Computed values

Within PBEsol, AlNbC₂ (space group P6₃mc, No. 186) is found to have a volume per atom of 13.2 A^3/atom.

Within GLLB-SC, chalcopyrite CuBS₂ (+2.4% biaxial strain parallel to (001)) is found to have a hole effective mass (harmonic mean over directions) of 0.606 m0.

Within PBE+U, ordered CuIn₀.₅Ga₀.₅O₂ (space group P2/m, No. 10) (remark: doubtful) is found to have a hole effective mass (harmonic mean over directions) of 2.173 m0.

Fe₂PO₅ (space group Imma, No. 74) was studied in PBEsol, where its electronic DOS in a window of about ±0.4 eV centered on the Fermi energy equals 0.526 states/eV per atom and its largest on-site spin moment equals 3.544 μB. When Fe2PO5 (Pnma) is measured, the ordered moment is 4.22 μB (for Fe, the larger of two iron sites, at 12.1 K).

Within PBE, InGaScAlO₆ (space group Cm, No. 8) (+1.5% biaxial strain parallel to (001)) is found to have a theoretical Eg (direct) of 2.564 eV.

Bi₂O₂S (space group I4/mmm, No. 139) (at the lattice parameters of Bi₂O₂Se) was studied in HSE06, where its theoretical Eg (direct) equals 2.089 eV.

Within CHGNet 0.3.0 (machine-learned potential), AlB₇N₈ (space group Cm, No. 8) is found to have a volume per atom of 6.4 A^3/atom.

CaPCl (space group I4mm, No. 107) was studied in PET-OMat-S (machine-learned potential), where its volume per atom equals 29.8 A^3/atom.

Mo6C5 (space group C2/m) was studied in LDA, where its E_f equals -0.03 eV atom⁻¹.

Ti₂Si₃C₅ (space group R3m, No. 160) was studied in MACE-MPA-0 (machine-learned potential), where its volume per atom equals 11.7 A^3/atom.

Within PBE, Zr2CrN (space group P63/mmc) is found to have a theoretical Eg of 0.00 eV.

Within PBE, Fe₃Zn₆Al₄ (space group P6₃/mmc, No. 194) is found to have an E_f of -0.12 eV atom⁻¹.